Within HSE, BrCoF (P21/m, #11) (on the lattice of CoFCl) is found to have a net magnetic moment μ of 1.00 μ_B/atom.
Within HSE, FeMn2Zn (P4/mmm, #123) (remark: doubtful: it relaxed to a cell whose proportions differ from the given one's by over 8%) is found to have a net magnetic moment μ of 2.70 μ_B/atom.
Within r²SCAN, AlCo5Ta2 (C222, #21) (-1.2% uniaxial strain along [100]) is found to have a net magnetic moment μ of 0.43 μ_B/atom.
Within HSE, MoW2Co (Ama2) is found to have a net magnetic moment μ of 0.67 μ_B/atom.
Within PBEsol+U, AlFeLa2O6 (I4/m, #87) (+3% biaxial strain in the (001) plane) (remark: not the ground state) is found to have a net magnetic moment μ of 0.50 μ_B/atom.
Within LDA, RuSi (P4/nmm, #129) (on the lattice of PtSi) is found to have a net magnetic moment μ of 0.00 μ_B/atom.
wolframite NiO4W was studied in BEEF-vdW (remark: not the ground state), where its net magnetic moment μ equals 0.33 μ_B/atom.
CoGeMn2 (F-43m, #216) (-3% biaxial strain in the (001) plane, other dimensions held) was studied in rSCAN (remark: doubtful: the run may have ended in a false, metastable or unconverged electronic or spin state), where its net magnetic moment μ equals 2.11 μ_B/atom. In the lab, unstrained CoGeMn2 (F-43m) shows a saturation moment per atom of 0.7475 μB (polycrystal, 5 K, SQUID).
TiPdAs (P-62m) was studied in r2SCAN+SOC, where its net magnetic moment μ equals 0.24 μ_B/atom.
AgAl2Co4Cu (Cmmm, #65) was studied in HSE, where its net magnetic moment μ equals 0.95 μ_B/atom.
AgCoP (F-43m, #216) was studied in PBEsol+SOC, where its net magnetic moment μ equals 0.34 μ_B/atom.
Within HSEsol, Al2Co3Ge (P4/mmm, #123) is found to have a net magnetic moment μ of 0.32 μ_B/atom.
CaCo2Si2 (I4/mmm, #139) (on the lattice of CaAg2Si2) was studied in LDA, where its net magnetic moment μ equals 0.14 μ_B/atom.
CrFe2Pd2 (Fmmm, #69) was studied in WC (remark: doubtful), where its net magnetic moment μ equals 0.71 μ_B/atom.
AlNi2Rh (P4/mmm, #123) (on the lattice of Pt2RhAl) was studied in GGA-PBEsol, where its net magnetic moment μ equals 0.25 μ_B/atom.
CrO6Sr2W double perovskite (I4/m, #87) was studied in HSE, where its net magnetic moment μ equals 0.20 μ_B/atom.
Cl4Cs2F2Mn (I4/mmm, #139) was studied in rMS-RPBEl, where its net magnetic moment μ equals 0.33 μ_B/atom.
Mg3Co2Ga (P4/mmm) was studied in r²SCAN (remark: doubtful: it relaxed to a cell whose proportions differ from the given one's by over 8%), where its net magnetic moment μ equals 0.49 μ_B/atom.
F6NaRu (R-3, #148) (+1% biaxial strain in the (0001) plane) was studied in r²SCAN, where its net magnetic moment μ equals 0.38 μ_B/atom.
Within BEEF-vdW, Cr5Pb (Cmmm, #65) (remark: doubtful) is found to have a net magnetic moment μ of 0.34 μ_B/atom.
CaF6InV (P312, #149) was studied in HSEsol, where its net magnetic moment μ equals 0.22 μ_B/atom.
Within HSE12s, Al2MnY (Cmcm, #63) is found to have a net magnetic moment μ of 0.97 μ_B/atom.
Within GGA-PBEsol, VGaF6 (R-3) (on the lattice of NiGaF6) is found to have a net magnetic moment μ of 0.25 μ_B/atom.
TiMnTe4 (P-3m1) (at 2 GPa) was studied in MS-B86bl, where its net magnetic moment μ equals 0.50 μ_B/atom.
Te2V (P63mc, #186) was studied in HSE06+D3(BJ), where its net magnetic moment μ equals 0.52 μ_B/atom.
Ag8Re (I4/mmm, #139) (on the lattice of RePt8) was studied in HSEsol, where its net magnetic moment μ equals 0.34 μ_B/atom.
Within r2SCAN+SOC, BaBi2Mn2 (P-3m1, #164) (remark: not the ground state) is found to have a net magnetic moment μ of 1.98 μ_B/atom.
AlCo2Si (Fm-3m, #225) (+0.8% biaxial strain in the (110) plane) was studied in vdW-DF2, where its net magnetic moment μ equals 0.29 μ_B/atom.
Within HSE, PdSbV6 (Pm-3, #200) is found to have a net magnetic moment μ of 0.59 μ_B/atom.
Co3MnSe4 (P-43m, #215) was studied in v2-sregTM (remark: doubtful: the run may have ended in a false, metastable or unconverged electronic or spin state), where its net magnetic moment μ equals 1.21 μ_B/atom.
CHf2V (P63/mmc, #194) was studied in SCAN+rVV10, where its net magnetic moment μ equals 0.43 μ_B/atom.
Fe2NiW (P4/mmm, #123) (at 7.5 GPa) was studied in r²SCAN, where its net magnetic moment μ equals 0.49 μ_B/atom.